Computed values

MACE-MPA-0 (machine-learned potential) predicts that rhombohedral Cs2NaGaCl6 (R-3m, No. 166) has a heat of formation of -1.75 eV per atom.

In experiments on SrSi2 (I41/amd), the formation enthalpy is -120.9 kJ/mol (298 K, Knudsen effusion mass spectrometry and weight loss). r²SCAN gives β-SrSi2 (remark: doubtful: it includes the strain energy of another functional's geometry) a heat of formation of -0.41 eV per atom.

r²SCAN gives neutral Ge_Zr in orthorhombic ZrGeTe4 (Cmc21, No. 36) (36 atoms per supercell, pure elements as reference) an E_form of 4.28 eV.

rVV10 predicts that the (100) facet of Cu2Sb-type MnAlGe (3.8 Å thick film) has a net spin moment of 0.90 μ_B/atom.

GGA-PBEsol gives monoclinic Ni3PdSiGe3 (Pm, No. 6) a D_calc of 8.129 g/cm³, an average nearest-neighbor distance ⟨dNN⟩ of 2.348 Å, a unit-cell edge length c of 11.68 Å, a conventional unit-cell parameter β of 90.29 degrees, an average bond length from Pd to its 10 closest atoms of 2.612 Å and an average bond length from Ni to its 10 closest atoms of 2.561 Å.

GGA-PBEsol gives the (110) facet of tetragonal Li4BaP2 (I41/amd, No. 141) (8.2 Å thick film) an E_vac − E_VBM of 3.37 eV.

In the lab, bulk C (diamond, Fd-3m) shows a smallest direct gap of 7.02 eV (single crystal, 295 K, reflectance). GGA-PBEsol gives the (001) facet of BC8 C (hydrogen-terminated film, 4.5 Å thick) a computed smallest direct gap of 2.789 eV.

GGA-PBE gives rhombohedral ZrHfCN (R3m, No. 160) a unit-cell edge length a of 3.269 Å and a unit-cell edge length c of 16.04 Å.

Experimentally, AuCu3 (phase not stated) has a bulk modulus of 151.8 GPa (300 K, cubic, from single-crystal elastic constants). GGA-PBE predicts that hexagonal AuCu3 (P-6m2, No. 187) has a bulk elastic modulus of 139 GPa.

GGA-PBEsol gives Si_Al in hexagonal ordered CuIn0.5Al0.5O2 (P-6m2, No. 187) (with 16.7% silicon) a unit-cell edge length a of 3.060 Å, a unit-cell edge length c of 23.22 Å, a ⟨d⟩ from the doped site to its 6 NNs of 1.893 Å and a relative change in volume per atom of 0.097 %.

vdW-DF2 gives tetragonal LaNiBN (P4/nmm, No. 129) (remark: doubtful: it includes the strain energy of another functional's geometry) a heat of formation of -0.99 eV per atom.

GGA-PBE gives the (010) surface of Al3As2Sb (Imm2) (6.3 Å film) a surface energy of 0.71 J/m².

In the lab, InAs (F-43m) shows an electron affinity of 4.9 eV. GGA-PBEsol predicts that the (10-10) facet of wurtzite InAs (14.9 Å thick film) has an electron affinity of 4.46 eV.

DFT-LDA gives an atomically thin sheet of monoclinic ordered W0.5Mo0.5S1.5Se0.5 (Cm, No. 8) (layer count 1) a computed energy gap of 1.69 eV.

r²SCAN+D3(BJ) predicts that ZnScGaO4 (Imma) has a reciprocal of the direction-averaged inverse hole effective mass of 1.330 m_e, a VRH shear modulus G of 78.39 GPa, a Young's modulus (Voigt–Reuss–Hill average) of 205.4 GPa, a highest Γ-point phonon frequency of the simulation cell of 678.8 cm⁻¹, an enthalpy of mixing ΔH_mix from the Fd-3m end members ZnGa2O4 and ZnSc2O4 of 33.92 meV atom⁻¹ and a ν (Hill average) of 0.310.

When Mg0.5Zn0.5O (alloy) is measured, the band gap is 4.5 eV (film, metastable solid solution). PBE+D3(BJ) predicts that neutral V_O in tetragonal ordered Mg0.5Zn0.5O (P-4m2, No. 115) (periodic cell with 32 atoms) has a computed widest band gap in the vicinity of the Fermi level of 2.174 eV and a computed electronic gap between occupied and empty levels of 2.174 eV.

GGA-PBE predicts that the (110) facet of tetragonal AlCu (P4/mmm, No. 123) (15.8 Å thick film) (remark: doubtful: it includes the strain energy of another functional's geometry) has a surface energy of 0.98 J/m².

rSCAN predicts that the (001) surface of diamond-cubic Ge (Fd-3m) (18.7 Å film, hydrogen-capped) has an electron affinity of 3.97 eV.

When the (110) surface of AlSb (F-43m) is measured, the electron affinity is 3.65 eV (single crystal, (110) face, photoelectric threshold minus gap). HSE06@PBE gives the (110) facet of cubic AlSb (13.1 Å thick film) an electron affinity of 3.88 eV.

Measurements on NaMnP (P4/nmm) find an ordered moment of 3.63 μB (powder, for Mn, 15 K, neutron diffraction). GGA-PBE predicts that tetragonal NaMnP (P4/nmm, No. 129) has a density of states N(E) averaged over approximately EF ± 0.2 eV of 0.552 states/eV per atom, a spin polarization around the Fermi energy of -30.32 % and a highest spin moment of any atom of 1.527 μB.

GGA-PBE predicts that O_N (site 3 of 4) in monoclinic Si2GeN4 (P21/m, No. 11) (1 out of 16) has a ΔE_sub of -0.16 eV.

GGA-PBEsol predicts that the (110) facet of orthorhombic TiTaSi4 (F222, No. 22) (8.3 Å thick film) has a surface energy of 2.71 J/m².

GGA-PBEsol gives the (10-10) facet of hexagonal RuNiSi (P-62m, No. 189) (17.3 Å thick film) a density of states N(E) averaged over approximately EF ± 0.2 eV of 1.051 states/eV per atom.

GGA-PBE predicts that the (11-20) facet of rhombohedral ordered Ga0.25Al0.75As0.25Sb0.75 (R3m, No. 160) (4.3 Å thick film) has an electron affinity of 3.68 eV.